Calculated properties

When Cs2NiO6Te [P-3m1] is calculated with HSE06, the calculated Eg (direct) is 3.334 eV.
We ran PBE0 on RbSe2Yb [P63/mmc] (remark: 4f levels left out) and found that its calculated Eg (direct) is 4.289 eV.
When SbIn3S4Te2 [Cm] (+1.6% uniaxial strain along [001]) is calculated with r2SCAN, the calculated Eg (direct) is 1.828 eV.
We ran LDA on a two-dimensional crystal of ordered SnSe0.5Te0.5 (biaxially strained in plane by +2%) and found that its calculated Eg (direct) is 0.986 eV.
When Bi2CaO6Ti [R3] is calculated with QSGW, the calculated Eg (direct) is 4.899 eV and the median ħω of optical transitions is 7.935 eV.
When C18H10Cl2O2Se2 [P21/c] is calculated with HSE06+D3, the calculated Eg (direct) is 1.915 eV.
We ran HSE06+D3 on CdN3 [P21/c] (external pressure of 8 GPa) and found that its calculated Eg (direct) is 1.151 eV.
When MgPbSSe [R3m] (-2.4% uniaxial strain along [0001]) is calculated with vdW-DF-cx, the calculated Eg (direct) is 0.992 eV.
When beta-PbO [Pbcm] is calculated with HSE06, the calculated Eg (direct) is 3.235 eV. When PbO (P4/nmm) is measured, the smallest direct gap is 2.84 eV (300 K, optical absorption).
When lead sulfide [P63mc] (-2% (0001) biaxial strain) is calculated with r²SCAN0, the calculated Eg (direct) is 1.869 eV. In the lab, unstrained PbS (rocksalt, Fm-3m) shows a smallest direct gap of 0.41 eV (300 K, direct).
When As4CSi2 [Aea2] is calculated with HSEsol, the calculated Eg (direct) is 0.981 eV.
When Cu3Se2Tl [C2/m] is calculated with GW (G0W0@r²SCAN), the calculated Eg (direct) is 0.557 eV.
We ran HSEsol on ordered Si0.125Ge0.875 [P-4m2] and found that its calculated Eg (direct) is 1.077 eV.
We ran r²SCANh on N [Immm] (at 3 GPa) and found that its calculated Eg (direct) is 8.762 eV and its median ħω of optical transitions is 12.74 eV. When N2 (Pa-3) is measured, the optical gap is 8.5 eV (film, 6 K, VUV absorption).
We ran DSH on C6H22F4N2Sn [P-1] and found that its calculated Eg (direct) is 9.256 eV.
When lead hafnate [Ima2] (shear strain of +1.5% between the [001] and [010] directions) is calculated with HSE06, the calculated Eg (direct) is 3.554 eV, the hole effective mass mh* harmonically averaged over directions is 1.304 m_e, the energy relative to the unstrained structure is 0.521 meV/atom and the shear stress τ is 0.717 GPa. In experiments on unstrained PbHfO3 (perovskite, Pbam), the band gap is 3.4 eV (optical measurement).
When fluorine [Cmce] is calculated with HSE06+D3, the calculated Eg (direct) is 6.555 eV.
We ran PBE0 on Na2CdGeSe2Te2 [Fmm2] and found that its calculated Eg (direct) is 1.811 eV.
When HI2Lu [P63/mmc] is calculated with HSE06+D3, the calculated Eg (direct) is 4.091 eV.
We ran HSE06 on AgAlTiTe4 [I-4] (on the lattice of AgAlSnTe4) and found that its calculated Eg (direct) is 1.786 eV.
We ran HSE06 on HfO8TiZr2 [C222] (+1.5% (010) biaxial strain) and found that its calculated Eg (direct) is 4.367 eV.
We ran LDA on K2CuAuI6 [I4/mmm] and found that its calculated Eg (direct) is 0.316 eV.
When AlBa2GeP [P21/m] is calculated with rSCAN, the calculated Eg (direct) is 0.607 eV.
We ran HSE06+D3(BJ) on C7H3F2P [P21/m] and found that its calculated Eg (direct) is 3.645 eV.